First-principles data

L10 NiFe [P4/mmm], +3% uniaxial strain along [100], other dimensions held by DFT-PBEsol (remark: not the ground state) -> magnetic moment 0.00 μB per atom; vs experimental value: unstrained Fe0.5Ni0.5 (alloy, Fm-3m): saturation moment per atom 1.56 μB (single crystal, 300 K, disordered, volume magnetization)
Sr₂LiAuIn₄ [Amm2, #38] by MACE-MPA-0 (machine-learned potential) -> shear modulus (Hill average) 14.14 GPa, Young's modulus (Hill average) 37.16 GPa, Poisson's ratio (Hill average) 0.314, longitudinal speed of sound in a polycrystal 2.815 km/s, transverse speed of sound in a polycrystal 1.467 km/s, elastic Debye temperature 163.9 K
CO₂ [Pnma, #62], at 2 GPa by r2SCAN+D3(BJ) -> hole mass (harmonic mean over directions) 3.231 m_e
RbCdCl₂Br [P4/mmm, #123] by DFT (r2SCAN) -> calculated smallest direct gap 2.648 eV
Ba₂Pt₃HgSn₄ [P4̄m2, #115] by MS-PBEl -> volume 24.9 Å³ per atom
GeSe2 [P41212] by evGW@r2SCAN -> calculated band gap 2.55 eV; vs experimental value: GeSe2 (P21/c): band gap 2.74 eV (at an unstated temperature)
Sc₅NiAg₄ [P4/mmm, #123] by DFT (r2SCAN) -> formation energy -0.31 eV per atom
YLuH2O2S2 [Pm], +2.4% biaxial strain in the (001) plane by SCAN -> calculated smallest direct gap 3.434 eV
MnCoNi14 [Amm2], -2.4% uniaxial strain along [010] by DFT (r2SCAN) -> density of states within about 0.4 eV of the Fermi level 1.036 states/eV per atom, spin polarisation near the Fermi level -72.13 %, largest spin moment on one atom 3.503 μB, energy relative to the unstrained cell 6.004 meV/atom, uniaxial stress, positive in tension -7.746 GPa
TbMnSb2 [P4/nmm], +1.2% biaxial strain in the (001) plane by PET-OMat-S (machine-learned potential) -> energy relative to the unstrained cell 2.617 meV/atom, mean in-plane stress, positive in tension 1.468 GPa
Cd2Be4Se3Te3 [P3m1] by DFT-PBEsol -> formation energy -0.42 eV per atom
Hf₂TiRu [P4/mmm, #123], -1.5% biaxial strain in the (001) plane by TPSS (remark: doubtful) -> energy relative to the unstrained cell 6.156 meV/atom